{"formula": "ordered Mg0.5Cd0.5Te0.25S0.75", "sg": "P-4m2, #115", "xc": "r2SCAN+rVV10", "formation energy from the elements [eV/atom]": -1.11}
{"formula": "Ti2PBr2", "sg": "R-3m", "xc": "r2SCAN+D3", "formation energy from the elements [eV/atom]": -1.36}
{"formula": "BaSiB2O6", "sg": "Cc, #9", "xc": "r2SCAN", "formation energy from the elements [eV/atom]": -2.86}
{"formula": "YTa2Si2", "sg": "P4/mbm", "xc": "PBE", "formation energy from the elements [eV/atom]": -0.62}
{"formula": "Co2Fe3O6", "sg": "C2/m, #12", "xc": "r2SCAN", "formation energy from the elements [eV/atom]": -1.35}
{"formula": "AgMn3CrSe5", "sg": "P3m1, #156", "xc": "r2SCAN", "formation energy from the elements [eV/atom]": -0.75}
{"formula": "Re2Be2Si", "sg": "I4/mmm", "xc": "r2SCAN", "formation energy from the elements [eV/atom]": 0.20}
{"formula": "ZrO2", "sg": "P4/nmm, #129", "experiment": "ZrO2 (baddeleyite, P21/c): formation enthalpy = -1100.6 kJ/mol", "xc": "PBE", "formation energy from the elements [eV/atom]": -3.21}
{"formula": "GdCl2", "sg": "R3m, #160", "xc": "HSE06+D3", "formation energy from the elements [eV/atom]": -2.32}
{"formula": "Cs2PbBrF6", "sg": "C2/m", "xc": "r2SCAN+rVV10", "formation energy from the elements [eV/atom]": -2.39}
{"formula": "In2AlI7", "sg": "P1", "xc": "r2SCAN+rVV10", "formation energy from the elements [eV/atom]": -0.61}
{"formula": "CeRuTe", "sg": "F-43m", "xc": "r2SCAN", "formation energy from the elements [eV/atom]": -0.81}
{"formula": "TiVNi2Si2", "sg": "P21/m, #11", "case": "no spin", "xc": "r2SCAN", "formation energy from the elements [eV/atom]": -0.73}
{"formula": "LaIr2Ge2", "sg": "I4/mmm, #139", "xc": "r2SCAN", "formation energy from the elements [eV/atom]": -0.86}
{"formula": "YTiGe", "sg": "P4/nmm, #129", "xc": "r2SCAN+rVV10", "formation energy from the elements [eV/atom]": -0.83}
{"formula": "CaEuAs2", "sg": "P-6m2, #187", "xc": "r2SCAN", "formation energy from the elements [eV/atom]": -1.31}
{"formula": "Li2HfVO4", "sg": "P-1, #2", "xc": "r2SCAN", "formation energy from the elements [eV/atom]": -2.82}
{"formula": "KNb3O6", "sg": "P-62m, #189", "xc": "r2SCAN", "formation energy from the elements [eV/atom]": -2.60}
{"formula": "CsSCN", "sg": "Cm, #8", "experiment": "CsSCN (Pnma): formation enthalpy = -50 kcal/mol (298 K, thiocyanate)", "xc": "r2SCAN", "formation energy from the elements [eV/atom]": -0.53}
{"formula": "BaAlBO4", "sg": "I-4, #82", "xc": "r2SCAN", "formation energy from the elements [eV/atom]": -3.08}
{"formula": "Mn2Ni3Si3", "sg": "P63/mcm, #193", "xc": "r2SCAN", "formation energy from the elements [eV/atom]": -0.30}
{"formula": "HfOI", "sg": "Pmmn, #59", "xc": "r2SCAN+rVV10", "formation energy from the elements [eV/atom]": -2.10}
{"formula": "CuPO3", "sg": "R3, #146", "xc": "PBE", "formation energy from the elements [eV/atom]": -1.53}
{"formula": "AlCrO3(AsO4)", "sg": "P-1, #2", "case": "no spin", "xc": "r2SCAN", "formation energy from the elements [eV/atom]": -1.97}
{"formula": "Tl3Hf2O4F3", "sg": "I4/mmm, #139", "xc": "r2SCAN", "formation energy from the elements [eV/atom]": -2.78}
{"formula": "SbAsTeSe2", "sg": "R3m, #160", "xc": "HSE06+D3", "formation energy from the elements [eV/atom]": -0.16}
{"formula": "TlBa2NbO6", "sg": "Amm2, #38", "xc": "HSE06", "formation energy from the elements [eV/atom]": -2.35}
{"formula": "BaCa2P2", "sg": "I4/mmm", "xc": "r2SCAN", "formation energy from the elements [eV/atom]": -1.15}
{"formula": "CsLaO2", "sg": "P63/mmc, #194", "xc": "PBE", "formation energy from the elements [eV/atom]": -2.55}
{"formula": "Na2S", "sg": "Amm2, #38", "experiment": "Na2S (Fm-3m): formation enthalpy = -365 kJ/mol (298 K, thermochemical tables)", "xc": "r2SCAN", "formation energy from the elements [eV/atom]": -1.23}
{"formula": "LiMnGaAs2", "sg": "Pmmn, #59", "xc": "r2SCAN+rVV10", "formation energy from the elements [eV/atom]": -0.38}
{"formula": "TbRhBi", "sg": "Pnma, #62", "case": "no spin", "xc": "r2SCAN", "formation energy from the elements [eV/atom]": -0.83}